DFT results

Fe5CoPd3Pt in Pmm2; MACE-MPA-0 (machine-learned potential); volume 13.6 Å3/atom
Bi2Si2O7 in C2/m, +1% biaxial strain in the (001) plane, other dimensions held; PBEsol; electron effective mass 0.75 m_e
TiNbMoAl2 in P-1, triclinic, +2% uniaxial strain parallel to [001]; r2SCAN; computed electronic band gap 0.00 eV
RuRh2CoAl4 in R-3m; HSE06 (remark: doubtful: it includes the strain energy of another functional's geometry); formation enthalpy -1.06 eV per atom
KAlSe2 in I4/mcm, tetragonal, ε_biax = +2.4% in the (001) plane; HSE06; length of lattice vector a 8.315 Å; lattice parameter c 6.412 Å; ρ 3.357 g/cc; average distance from each atom to its closest neighbor 2.614 Å; minimum first-shell distance around K 3.206 Å; distance from K to its farthest first-shell neighbor 3.534 Å
Eu2H3Cl in P-3m1; M06-SX; computed electronic band gap 1.11 eV
Sn3Bi2Se3Te3 in C2/m, monoclinic; MACE-MPA-0 (machine-learned potential); volume 31.7 Å3/atom
BaRhO6Br in P312, trigonal; r2SCAN; GH 43.23 GPa; E_Hill 113.7 GPa; C11 205.6 GPa; C12 101.0 GPa; C13 52.31 GPa; C33 135.8 GPa
In3AuSb4 in P4/mmm; MS-B86bl; volume 26.7 Å3/atom
MgHg3SeTe3 in P3m1, trigonal; PET-MAD-S 1.6 (machine-learned potential); softest optical mode frequency at q = 0 (negative if unstable) 15.75 cm^-1
MoMnIr6 in P-6m2; PBEsol (remark: not the ground state); magnetization M 0.27 Bohr magnetons per atom
Co7Ni2Cu in P3m1, -3.6% uniaxial strain along [0001]; r2SCAN; DOS within ~0.2 eV of EF 0.678 states/eV per atom; spin polarisation near the Fermi level -61.40 %; maximum atom-resolved spin moment 1.847 Bohr magnetons; strain energy Es 16.02 meV/atom; uniaxial tensile stress (negative in compression) -13.07 GPa
MgMn2Hg2Te5 in Cm, monoclinic, NSP calculation; r2SCAN; E − EFM (FM-initialized reference) 2976 meV per Mn atom
Cs2InBiBr6 in Fm-3m, cubic, ε_biax = +2% in the (001) plane; HSE06; computed electronic band gap 1.58 eV
P in R-3m; LDA; volume 17.0 Å3/atom; vs experimental value: P (Cmce): volume 19.03 Å³/atom (293 K, diffraction)
Cu2S3 in R-3m, rhombohedral; rVV10; computed electronic band gap 0.00 eV
Pd3NiAu2 in P4/mmm, tetragonal, AFM, alternating (110) planes; r2SCAN (remark: doubtful: it includes the strain energy of another functional's geometry); energy with respect to the ferromagnetically initialized state 92.22 meV per Ni atom
K2MnF5 in P4/mmm, tetragonal; LDA+U (remark: not the ground state); maximum atom-resolved spin moment 3.730 Bohr magnetons
La2Y2PtCu3 in Pmm2, orthorhombic, Pmm2 atomic arrangement with 75% mixed pairs; PBEsol; volume 22.6 Å3/atom
LuVAsO in Pmma; PBEsol; volume 17.2 Å3/atom
Fe2Co9Pd in P3m1, +1% uniaxial strain along [0001]; MACE-MPA-0 (machine-learned potential); strain energy Es 1.005 meV/atom; uniaxial tensile stress (negative in compression) 2.741 GPa
anatase HfO2; r²SCAN+SOC (remark: doubtful); harmonic mean of the directional hole effective masses 1.081 m_e
Hf4PbSe8Te2 in P3m1, trigonal; LDA; computed electronic band gap 0.00 eV
In3AlNAs3 in P3m1, trigonal, ε_biax = +2.4% in the (0001) plane; r²SCAN+SOC; strain energy Es 11.37 meV/atom; avg. in-plane stress (+ = tension) 3.067 GPa